DFT results

When La2CN2O2 [P-3m1] is calculated with HSE06 hybrid DFT, the calculated electronic band gap is 5.08 eV.

When RbBrF2 [P63/mmc, #194] (under biaxial strain of +1% in the (0001) plane) is calculated with DFT-LDA (remark: without LO-TO splitting), the maximum zone-center phonon frequency (no LO-TO splitting) is 527 cm^-1.

When PdPtSi [F-43m, #216] is calculated with GGA-PBEsol, the calculated electronic band gap is 0.00 eV.

When MgIr2Sn2 [P-3m1, #164] is calculated with HSE06 hybrid DFT, the density of states within about 0.2 eV of the Fermi energy is 0.317 states/eV per atom.

When Ta4GeP3 [C2, #5] is calculated with r2SCAN meta-GGA (remark: doubtful: the cell and its end members may not have kept one structure), the formation energy referenced to the I41md phases of TaGe and TaP is 13.13 meV per atom.

When niningerite (magnesium monosulfide) is calculated with GGA-PBEsol, the average volume per atom is 17.4 Å3/atom. As measured, MgS (Fm-3m) has a volume of 17.61 Å³/atom (diffraction).

When Ta2WIr [Fm-3m, #225] is calculated with r2SCAN meta-GGA (remark: doubtful), the density of states within about 0.2 eV of the Fermi energy is 0.618 states/eV per atom and the avg. Fermi velocity v_F is 4.665 10⁵ m/s.

We ran SG4 on TiVC [R-3m, #166] and found that its density of states within about 0.2 eV of the Fermi energy is 0.750 states/eV per atom.

When AlHf4N4 [I4/m, #87] is calculated with TPSS, the density of states within about 0.2 eV of the Fermi energy is 0.432 states/eV per atom.

We ran r2SCANh on NaFeS3 [R-3] and found that its average volume per atom is 19.0 Å3/atom.

When TiNiSi4 [R-3m, #166] (under uniaxial strain of +0.75% in the [11-20] direction) is calculated with PET-OMat-S (machine-learned potential), the E(ε) − E(0) is 0.318 meV per atom and the σ_uniaxial (tensile > 0) is 0.899 GPa.

When YCoAl2 [Cmcm, #63] is calculated with DFT-LDA, the density of states within about 0.2 eV of the Fermi energy is 0.781 states/eV per atom.

When La4Pt4I3Br [Cm] is calculated with r2SCAN+D3(BJ) (remark: doubtful), the electron band mass is 1.68 mₑ.

We ran r2SCAN+D3(BJ) on ordered AlP0.6Sb0.4 [R3m, #160] (remark: doubtful) and found that its static dielectric constant κ is 10.5.

We ran GGA-PBEsol on Sc2CdO4 [R3m, #160] (remark: without LO-TO splitting) and found that its maximum zone-center phonon frequency (no LO-TO splitting) is 607 cm^-1.

When Fr2Mn2Br5Cl [Amm2, #38] is calculated with r2SCAN+rVV10 (remark: not the ground state), the largest local magnetic moment (spin contribution) is 4.534 μB and the formation energy referenced to the P63/mmc phases of FrMnCl3 and FrMnBr3 is 2.248 meV per atom.

When Sc2YN3 [Pmmn] is calculated with PET-OMAD-S (machine-learned potential), the B_0 is 184 GPa.

We ran DFT-LDA on PdMg5 [P-62m] and found that its formation energy from the elements is -0.23 eV/atom.

When OsHBr6 [C2/m, #12] (pressurized to 2 GPa) is calculated with r2SCAN+D3(BJ), the highest Γ-point phonon frequency of the simulation cell is 998.3 cm^-1 and the largest local magnetic moment (spin contribution) is 1.593 μB.

We ran GGA-PBEsol on Al5P2As2Bi [R3m, #160] (under biaxial strain of -1% in the (0001) plane) and found that its density of states within about 0.2 eV of the Fermi energy is 0.098 states/eV per atom, its E(ε) − E(0) is 2.046 meV per atom and its average in-plane stress (tensile positive) is -1.352 GPa.

We ran MACE-MPA-0 (machine-learned potential) on HfTi2Ag2NiAl3 [Amm2, #38] and found that its B_0 is 113 GPa.

When MnFe2Ni [I4/mmm] (+2% biaxial strain in the (001) plane) is calculated with r2SCAN meta-GGA (remark: doubtful: it relaxed to a cell whose proportions differ from the given one's by over 8%), the density of states within about 0.2 eV of the Fermi energy is 0.764 states/eV per atom, the avg. Fermi velocity v_F is 3.604 10⁵ m/s, the near-E_F spin polarization is -60.48 %, the largest local magnetic moment (spin contribution) is 3.572 μB, the E(ε) − E(0) is 7.103 meV per atom and the average in-plane stress (tensile positive) is 4.457 GPa.

When ordered AlP0.5Sb0.5 [Pmc21, #26] (under uniaxial strain of +1.2% in the [001] direction) is calculated with r2SCAN meta-GGA, the min. optical phonon freq. at Γ (imag. as negative) is 59.41 cm^-1.

We ran BEEF-vdW on TiTa3Si2 [Fmm2, #42] and found that its formation energy from the elements is -0.60 eV/atom.